DFT results

Calculations on Na6CdSn2 (C2/m, monoclinic) (under an applied pressure of 2 GPa) with PET-OMat-S (machine-learned potential) yield an atomic volume of 26.9 Å3/atom. With r2SCAN, we obtain for cadmium titanate (CdTiO3) (Pnma, orthorhombic) (uniaxially strained by +1.6% along [001]) an atomic volume of 11.1 Å3/atom. When unstrained CdTiO3 (Pna21) is measured, the volume is 11.03 Å³/atom (diffraction). With PBEsol, we obtain for In4GaSb4As (I-4m2, tetragonal) an atomic volume of 32.1 Å3/atom. With r2SCAN, we obtain for VZnGa2 (I-4m2, tetragonal) an atomic volume of 14.3 Å3/atom. Calculations on Mo2IrAg2Pt3 (Pmm2, orthorhombic) (uniaxially strained by -3% along [001]) with PBEsol yield an atomic volume of 15.0 Å3/atom. With rev-vdW-DF2, we obtain for AsF3 (Ama2) an atomic volume of 16.1 Å3/atom. Calculations on BaSi4O9 (P-6c2, hexagonal) with r2SCAN yield an atomic volume of 12.3 Å3/atom. With Stillinger-Weber (force field), we obtain for HgCd3Se2Te2 (R3m) (-1% biaxial strain in the (10-10) plane) an atomic volume of 30.3 Å3/atom. With r2SCAN, we obtain for IrCu4Ag (P3m1) (+2% uniaxial strain along [11-20]) an atomic volume of 13.2 Å3/atom. With SevenNet-0 (machine-learned potential), we obtain for Hf2CrPt (P4/mmm, tetragonal) (remark: doubtful: it relaxed to a cell whose proportions differ from the given one's by over 8%) an atomic volume of 17.5 Å3/atom. With PBEsol, we obtain for PdPt3Sn8 (Pm-3m, cubic) an atomic volume of 22.5 Å3/atom. Calculations on Hf4Ti2SiGe3 (Amm2) with SOGGA yield an atomic volume of 17.2 Å3/atom. Calculations on MgY2S3 (P-3m1, trigonal) with TM yield an atomic volume of 19.8 Å3/atom. With EAM (force field), we obtain for L10 AuCu ((100) plane strained biaxially by -3%) an atomic volume of 13.9 Å3/atom. When unstrained AuCu (P4/mmm) is measured, the volume is 14.39 Å³/atom (diffraction). Calculations on ScLu2TaO7 (Cmcm, orthorhombic) with MACE-MPA-0 (machine-learned potential) yield an atomic volume of 12.5 Å3/atom. With PBEsol+D3(BJ), we obtain for CaBePH (P3m1) an atomic volume of 12.6 Å3/atom. With r2SCAN, we obtain for Ge5SSe2Te2 (R-3m, rhombohedral) (under an applied pressure of 4 GPa) an atomic volume of 22.0 Å3/atom. Calculations on Hf2NbTe6 (P-31c) with r2SCAN+D3(BJ) yield an atomic volume of 29.0 Å3/atom. With PET-OMat-S (machine-learned potential), we obtain for Hf2Ir2Co2InGa (P-4m2, tetragonal) (ordered P-4m2 structure with 33% unlike-atom pairs) an atomic volume of 16.0 Å3/atom. Calculations on AgFeRh4Al2 (P4/mmm, tetragonal) with r2SCAN yield an atomic volume of 13.9 Å3/atom. With r2SCAN, we obtain for ZnSnSe (P3m1) an atomic volume of 22.5 Å3/atom. Calculations on Ga4Al4Se7S (P3m1) (at 3 GPa) with PET-MAD-S 1.6+D3(BJ) (machine-learned potential) yield an atomic volume of 22.5 Å3/atom. With r2SCAN, we obtain for Be3HgSe4 (P-43m, cubic) an atomic volume of 20.0 Å3/atom. With rev-vdW-DF2, we obtain for indium(III) chloride (InCl3) (Immm, orthorhombic) (under an applied pressure of 2 GPa) an atomic volume of 23.8 Å3/atom. With SOGGA, we obtain for Ti4IrNi3 (R-3m, rhombohedral) an atomic volume of 13.4 Å3/atom. Calculations on anti-B-sesquioxide-type magnesium nitride (C2/m, monoclinic) with HSE06 yield an atomic volume of 11.4 Å3/atom. Calculations on Y2ScNi9 (R-3m) (at 1.5 GPa) with PBEsol yield an atomic volume of 13.3 Å3/atom. With PET-MAD-S 1.6 (machine-learned potential), we obtain for SrAg4 (I4/mmm, tetragonal) ((100) plane strained biaxially by +0.8%) an atomic volume of 23.1 Å3/atom. Calculations on Ag2SnS2Te (Cmc2_1, orthorhombic) (uniaxially strained by +1% along [100]) with MACE-MPA-0 (machine-learned potential) yield an atomic volume of 28.0 Å3/atom. Calculations on Ni8PdAuSn2 (P-1, triclinic) (under an applied pressure of 2.5 GPa) with SOGGA yield an atomic volume of 12.4 Å3/atom. With PBEsol, we obtain for tetragonal perovskite barium titanate an atomic volume of 12.7 Å3/atom. In experiments on it, the volume is 12.86 Å³/atom (diffraction). Calculations on LiZrNiIn (P-43m, cubic) with MACE-MPA-0 (machine-learned potential) yield an atomic volume of 16.7 Å3/atom.